{"formula": "tetragonal As1 Hg1 Pd5", "sg": "#123", "xc": "r2SCAN", "DOS within ~0.4 eV of E_F [states/eV per atom]": 0.396}
{"formula": "monoclinic Cd1 I3", "sg": "#5", "case": "Se atom occupying an I lattice site (SeI) (site 2 of 4), sublattice concentration 1/36", "xc": "PBEsol", "energy of substitution [eV]": 1.57}
{"formula": "orthorhombic scandium oxychloride (ScOCl)", "sg": "#59", "xc": "rVV10", "V/N [Å3/atom]": 18.6}
{"formula": "orthorhombic O3 Sn2 Sr1", "sg": "#63", "xc": "MACE-MPA-0 (machine-learned potential)", "bulk modulus B [GPa]": 41}
{"formula": "cubic Ag1 Cl6 Fr2 Sb1", "sg": "#225", "case": "neutral Cl self-interstitial (Cl_i), supercell of 30 atoms", "xc": "DD-RSH-CAM", "remark": "doubtful", "calculated largest E_g near the Fermi energy [eV]": 2.219}
{"formula": "Cs2TlMnCl6", "case": "(110) film, about 8 Å thick (on the ordered crystal's own axes)", "xc": "LDA", "net magnetic moment μ [μB/atom]": 0.40}
{"formula": "tetragonal Co2 Si3 W1", "sg": "#115", "case": "Nb atom occupying a W lattice site (NbW), sublattice concentration 1/4", "xc": "PBEsol", "energy of substitution [eV]": -0.65}
{"formula": "tetragonal diiron boride (Fe2B)", "sg": "#140", "case": "Pt atom occupying a Fe lattice site (PtFe), sublattice concentration 1/16", "xc": "PBEsol", "unit cell dimension a [angstrom]": 5.028, "cell length c [angstrom]": 4.212, "⟨d⟩ from the doped site to its 15 NNs [angstrom]": 2.526, "relative variation of the volume per atom [%]": 3.123}
{"formula": "orthorhombic Bi1 Sn2 Sr2 (110)", "sg": "#65", "case": "8.7 Å thick layer", "xc": "HISS", "remark": "doubtful: it includes the strain energy of another functional's geometry", "surface energy per unit area [J/m²]": 0.58}
{"formula": "orthorhombic pentaniobium trisilicide (Nb5Si3)", "sg": "#69", "xc": "WC", "DOS within ~0.4 eV of E_F [states/eV per atom]": 0.431}
{"formula": "rhombohedral Al4 As3 Ga1 P2", "sg": "#160", "case": "neutral antisite As on the Ga sublattice (AsGa), supercell of 70 atoms", "xc": "r2SCAN", "calculated largest E_g near the Fermi energy [eV]": 0.884, "calculated E_LUMO − E_HOMO [eV]": 0.613}
{"formula": "hexagonal As1 Cu1 Sr1", "sg": "#187", "xc": "PBEsol", "V/N [Å3/atom]": 21.8}
{"formula": "Sc2O", "sg": "I41/amd", "case": "(001) surface, 12.0 Å film", "xc": "r2SCAN", "surface energy per unit area [J/m²]": 1.20}
{"formula": "trigonal Fe2 Te1", "sg": "#164", "case": "Ru atom occupying a Fe lattice site (RuFe) (10-fold site), sublattice concentration 1/16", "xc": "r2SCAN+D3(BJ)", "energy of substitution [eV]": 0.38}
{"formula": "Mg2PdZn5", "sg": "I4/mmm", "case": "neutral Pd vacancy, 32-atom cell", "xc": "HISS", "DOS within ~0.4 eV of E_F [states/eV per atom]": 0.258}
{"formula": "tetragonal N2 P1 U2", "sg": "#139", "xc": "PBEsol", "V/N [Å3/atom]": 15.0}
{"formula": "Nb2O5", "sg": "C2/m", "xc": "HSE06", "polycrystalline Poisson's ratio ν (Hill average)": 0.330, "speed of sound (longitudinal, polycrystalline) [km s⁻¹]": 5.295, "shear sound speed (polycrystalline) [km s⁻¹]": 2.667, "Debye temperature Θ_D from the average sound velocity [K]": 341.9, "experimental value": "Nb2O5 (P2/m): Poisson's ratio = 0.32 (polycrystal, 295 K, sonic resonance)"}
{"formula": "D019 WCo3", "case": "Al atom occupying a W lattice site (AlW), sublattice concentration 1/6", "xc": "SevenNet-l3i5 (machine-learned potential)", "energy of substitution [eV]": -0.77}
{"formula": "ZrTiAs2", "sg": "P-3m1", "case": "(11-20) surface, 3.7 Å film", "xc": "r2SCAN", "remark": "doubtful", "DOS within ~0.2 eV of E_F [states/eV per atom]": 0.574}
{"formula": "gamma-MoC", "sg": "P-6m2", "case": "Co substituting for Mo, 1 in 18", "xc": "r2SCAN", "unit cell dimension a [angstrom]": 2.904, "cell length c [angstrom]": 2.803, "⟨d⟩ from the doped site to its 6 NNs [angstrom]": 2.182, "relative variation of the volume per atom [%]": -0.999}
{"formula": "TlAsTe2", "sg": "R3m", "case": "neutral Tl vacancy, 28-atom cell", "xc": "r2SCAN", "average outward breathing displacement of the defect's nearest neighbours [angstrom]": -0.022, "largest host-atom relaxation distance [angstrom]": 0.244}
{"formula": "trigonal Br6 Ge1 Sc1 Tl1 (11-20)", "sg": "#149", "case": "10.5 Å thick layer", "xc": "HISS+SOC", "ionization potential [eV]": 7.23}
{"formula": "monoclinic Ag1 As1 Pb1 S3 (001)", "sg": "#14", "case": "3.6 Å thick layer", "xc": "HSE12", "calculated direct band gap [eV]": 2.825}
{"formula": "trigonal Ga2 In2 S1 Se3", "sg": "#156", "xc": "HSE06", "calculated largest E_g near the Fermi energy [eV]": 1.572, "calculated E_LUMO − E_HOMO [eV]": 1.572}
{"formula": "SiO2", "sg": "P6322", "case": "Br substituting for O (site 1 of 2), 1 in 24", "xc": "evGW0@r2SCAN", "calculated largest E_g near the Fermi energy [eV]": 4.303, "calculated E_LUMO − E_HOMO [eV]": 3.787, "experimental value": "undoped SiO2 (phase not stated): band gap = 8.8 eV (approximate value)"}
{"formula": "hexagonal Ge2 Ir1 Mg4 Rh1 (11-20)", "sg": "#187", "case": "4.3 Å thick layer", "xc": "HSE06", "calculated band gap E_g [eV]": 0.00}
{"formula": "TlSe-type InGaSe2 (100)", "case": "12.2 Å thick layer", "xc": "HSE06", "remark": "doubtful: it includes the strain energy of another functional's geometry", "surface energy per unit area [J/m²]": 0.12}
{"formula": "monoclinic Bi4 Ca1 Y3 (110)", "sg": "#13", "case": "11.2 Å thick layer", "xc": "HSE06", "remark": "doubtful", "DOS within ~0.2 eV of E_F [states/eV per atom]": 0.491}
{"formula": "Ba2GeO4", "sg": "I4/mmm", "case": "(001) surface, 12.9 Å film", "xc": "HSE06", "average nearest-neighbour interatomic distance [angstrom]": 2.140, "distance between the top and bottom atomic planes of the slab [angstrom]": 10.23, "minimum distance between any two atoms [angstrom]": 1.843}
{"formula": "cubic In1 Ni1 Sb1 (110)", "sg": "#216", "case": "6.6 Å thick layer", "xc": "HSE06", "DOS within ~0.2 eV of E_F [states/eV per atom]": 0.423}
{"formula": "LaTaO4", "sg": "Cmc21", "case": "Nb substituting for Ta, 1 in 4", "xc": "GAM", "calculated largest E_g near the Fermi energy [eV]": 3.236, "calculated E_LUMO − E_HOMO [eV]": 3.236}
{"formula": "trigonal Ba1 Ir1 O6 Rh1", "sg": "#149", "case": "neutral O self-interstitial (O_i), supercell of 27 atoms", "xc": "PBEsol+DMFT", "largest long-lived d-shell local moment in the paramagnetic state [μ_B]": 0.088, "largest instantaneous d-electron local moment [μ_B]": 1.290}